DFT results

* rhombohedral Re13Ce8B12 (R-3m): DFT-r2SCAN reflectance (λ = 450 nm) 53 %, reflectance (λ = 550 nm) 53 %, reflectance (λ = 633 nm) 56 %, reflectance (λ = 650 nm) 56 %
* orthorhombic ZnSeO3 (Pnma): DFT-r2SCAN Vzz(Zn) -4.22 ×10²¹ V/m², EFG asymmetry parameter η at the Zn site 0.75, size of the Zn NMR quadrupolar coupling CQ 12.5 MHz, highest ν_NQR(Zn) 3.44 MHz, Vzz(Se) -36.8 ×10²¹ V/m², EFG asymmetry parameter η at the Se site 0.10
* tetragonal GaAg4Y5 (P4/mmm): DFT-r2SCAN 4p-projected electron count per Ga site in the occupied bands 2.4, EF-referenced center of mass of the occupied Ga 4p partial DOS -1.99 eV
* monoclinic C10H10N12O2Zn (P21/c): DFT-HSE06 calculated Eg (direct) 4.04 eV, calculated Eg^SOC 4.04 eV
* orthorhombic AgCo2Y2 (Cmmm): DFT-r2SCAN average Y Bader charge 1.61 e, average Co Bader charge -1.00 e, average Ag Bader charge -1.22 e
* tetragonal In2FeSe4 (I-42m): r2SCAN+rVV10 shifted to the HSE06 gap refractive index in the long-wavelength limit 2.51, electronic dielectric constant 6.28, index of refraction n for 589 nm light 2.74, long-wavelength birefringence 0.066, optical birefringence at 589 nm 0.094, energy at which direct absorption first reaches 1 per micrometre 2.23 eV
* NbRh8 (I4/mmm): DFT-r2SCAN distance between nearest rhodium atoms 2.68 Å, shortest Nb–Rh bond length 2.69 Å
* monoclinic NpCa2K3Se6 (C2/m): DFT-HSE06 calculated energy band gap 1.38 eV
* triclinic VPdTe6 (P-1): r2SCAN+rVV10 shortest V–Te bond length 2.64 Å, shortest Pd–Te bond length 2.73 Å
* triclinic GaAu4Sb (P-1): DFT-r2SCAN G 12.5 GPa, tensile modulus 35.8 GPa, Poisson's ratio 0.43, crystallographic density Dx 13.7 g/cm^3, bulk modulus 78.6 GPa, universal elastic anisotropy index 6.6
* wurtz-stannite CdAg2SiS4: GW (G₀W₀@r2SCAN) calculated energy band gap 2.38 eV; vs lab value: band gap 2.56 eV (powder, diffuse reflectance)
* rhombohedral Zn17MgCa (R3m): DFT-r2SCAN distance between nearest zinc atoms 2.54 Å, shortest Mg–Zn bond length 3.04 Å, shortest Ca–Zn bond length 3.14 Å